First-principles data

Task: estimate the GGA-PBEsol result for La3ScS (Pm-3m).
Answer: volume 33 Å3/atom

Q: What does rMS-RPBEl give for TiCoNiGa (I-4m2) (at 4 GPa)?
A: The volume is 12 Å3/atom.

Task: estimate the mTASK result for CuBC4N4 (P-43m) (-0.8% biaxial strain in the (001) plane).
Answer: calculated min. direct gap 3.984 eV

Q: What does GGA-PBEsol give for BaIr2As2 (I4/mmm) (remark: without LO-TO splitting)?
A: The highest-frequency Γ mode without LO–TO splitting is 262 cm^-1.

Task: estimate the GGA-PBEsol result for SrOs2O6 (P-31m) (+1% biaxial strain parallel to (0001)).
Answer: frequency of the lowest Γ-point optical mode (negative values denote imaginary frequencies) 103.3 cm^-1

Q: What does r²SCAN give for CoAlO3 (R-3) (lattice fixed to that of TiAlO3)?
A: The frequency of the lowest Γ-point optical mode (negative values denote imaginary frequencies) is 254.8 cm^-1.

Task: estimate the LDA result for Nb2Zn (P4/nmm).
Answer: D(E) averaged from about 0.2 eV below to about 0.2 eV above EF 0.884 states/eV per atom

Q: What does AK13 give for CsYTe2 (P6_3/mmc)?
A: The orientationally averaged effective hole mass (harmonic average) is 0.662 m_0.

Q: What does GGA-PBEsol give for 10H-zinc sulfide (-1.5% biaxial strain parallel to (11-20))?
A: The frequency of the lowest Γ-point optical mode (negative values denote imaginary frequencies) is 26.57 cm^-1, the mean electronic dielectric constant ε∞ is 6.085 and the isotropically averaged refractive index n(λ → ∞) is 2.467.
Experimentally, unstrained ZnS (cubic, F-43m) has a refractive index of 2.35 (at 633 nm, bulk). Experimentally, unstrained ZnS (phase not stated) has an electronic permittivity of 5.

Task: estimate the r²SCAN result for NbZrN (P4/nmm).
Answer: formation enthalpy -0.9 eV atom⁻¹

Task: estimate the WC result for HfRh2Pd (P4/mmm).
Answer: formation enthalpy -0.8 eV atom⁻¹

Q: What does PET-MAD-S 1.6 (machine-learned potential) give for MgCd5S2Te4 (P3m1)?
A: The frequency of the lowest Γ-point optical mode (negative values denote imaginary frequencies) is 18.99 cm^-1, the lattice thermal conductivity (κxx + κyy + κzz)/3 at 300 K is 2.668 W/m-K, the κL perpendicular to c at 300 K is 2.721 W/m-K, the c-axis lattice thermal conductivity at 300 K is 2.562 W/m-K and the average lattice thermal conductivity of the isotopically pure crystal at 300 K is 2.707 W/m-K.

Q: What does HSE give for Ga3SbNAs3 (Amm2) (lattice fixed to that of Ga3AlNAs3)?
A: The D(E) averaged from about 0.2 eV below to about 0.2 eV above EF is 0.277 states/eV per atom.

Q: What does LDA give for Y2ScAlN4 (Pmmm)?
A: The formation enthalpy is -2.0 eV atom⁻¹.

Q: What does GGA-PBEsol give for Ti4InSnC2 (P-6m2)?
A: The formation enthalpy is -0.8 eV atom⁻¹.

Q: What does GGA-PBEsol give for rocksaline MgMoN2 (+4.5% [0001]/[11-20] shear strain)?
A: The static relative permittivity is 16.

Q: What does LDA give for cesium hydrosulfide (P2_1/m)?
A: The volume is 27 Å3/atom.

Q: What does OFR2 give for Ca3AuAl3Si2 (P-62m)?
A: The formation enthalpy is -0.6 eV atom⁻¹.

Q: What does TM give for Cu3Si2 (R-3m) (+2.25% [0001]/[1-100] shear strain)?
A: The calculated band gap Eg is 0.0 eV.

Task: estimate the GGA-PBEsol result for HfTi2VN4 (P3m1) (remark: without LO-TO splitting).
Answer: highest-frequency Γ mode without LO–TO splitting 695 cm^-1

Task: estimate the r²SCAN result for TaPt2 (Cmcm).
Answer: lattice constant a 8.435 Å, lattice parameter b 4.809 Å, lattice parameter c 4.767 Å, crystallographic density Dx 19.62 g/cc, mean nearest-neighbor separation 2.718 Å and shortest bond length from Pt to its first coordination sphere 2.718 Å
When it is measured, a = 8.403, b = 4.785, c = 4.744 Å (diffraction, on the paper's own axes).

Q: What does r2SCAN+rVV10 give for NiPd2O4 (Cmmm)?
A: The calculated band gap Eg is 0.0 eV.

Q: What does LDA give for RbAsS2 (Cc)?
A: The electron band mass is 1.50 m_0.

Q: What does M06 give for NaPN2 (I-42d) (on the lattice of CuPN2)?
A: The calculated band gap Eg is 6.8 eV.